Calculated properties

Fe3Se7 (C2/c) was studied in r²SCAN+rVV10, where its theoretical band gap equals 0.1 eV.
Cs2NaSbBr6 (Fm-3m) was studied in r²SCAN+rVV10, where its theoretical band gap equals 2.8 eV.
In the lab, CoSn (P6/mmm) shows a band gap of 0 eV (metallic, no gap). Within DFT-r2SCAN, CoSn (Pnma) is found to have a theoretical band gap of 0.4 eV.
Within B3LYP, Cu16Al16SiTe16S15 (P1) (non-spin-polarized) is found to have a theoretical band gap of 1.6 eV.
Within DFT-HSE06, WTeSe (R3m) is found to have a theoretical band gap of 1.3 eV.
Within DFT-HSE06, Cs4Ta2S11 (Pca2_1) is found to have a theoretical band gap of 2.7 eV.
Cs3TaP8 (I4/mcm) was studied in DFT-HSE06, where its theoretical band gap equals 2.0 eV.
Within r²SCAN+rVV10, Mg2HgTe3 (Cc) is found to have a theoretical band gap of 1.7 eV.